First-principles data

Within HSE06 hybrid DFT, Y2ScInAlN5 in Imm2 is found to have a theoretical band gap Eg of 1.9 eV. monoclinic ordered Si0.5Ge0.5 in Cm, No. 8 was studied in DFT (PBEsol), where its theoretical band gap Eg equals 0.4 eV. Experimentally, Si0.5Ge0.5 (alloy, amorphous) has an optical gap of 1.43 eV (film, hydrogenated a-Si,Ge:H, about 50 at.% Ge, magnetron sputtered, Tauc plot). rock-salt RbH(1 1 0) surface (12.6-Å-thick slab) was studied in HSE06@PBE, where its theoretical band gap Eg equals 3.1 eV. In the lab, bulk RbH (Fm-3m) shows a band gap of 4.91 eV (powder, optical transmission). Within HSE06@PBE, thortveitite-type In2Ge2O7(1 1 0) surface (16.0-Å-thick slab) is found to have a theoretical band gap Eg of 3.2 eV. In experiments on bulk In2Ge2O7 (C2/m), the band gap is 4.43 eV. trigonal Ga3PAs2 in P3m1, No. 156 was studied in DFT (PBE), where its theoretical band gap Eg equals 1.0 eV. Within HSE06@PBE, a 2D sheet of rhombohedral YSbI6 in R3, No. 146 (2 ML) is found to have a theoretical band gap Eg of 3.4 eV. orthorhombic Sr3BaHF7 in Amm2, No. 38 was studied in DFT (PBEsol), where its theoretical band gap Eg equals 4.6 eV. Within HSE06@PBE, orthorhombic Sr2PdO3(0 0 1) surface in Immm, No. 71 (12.7-Å-thick slab) is found to have a theoretical band gap Eg of 2.0 eV.